First-principles data

* BiSeI [Pnma]: DFT-r2SCAN volume 35.1 Å³ per atom; vs measured: volume 32.34 Å³/atom (293 K, diffraction)
* MnPt [P4/mmm]: B3LYP volume 15.7 Å³ per atom; vs measured: volume 13.79 Å³/atom (diffraction)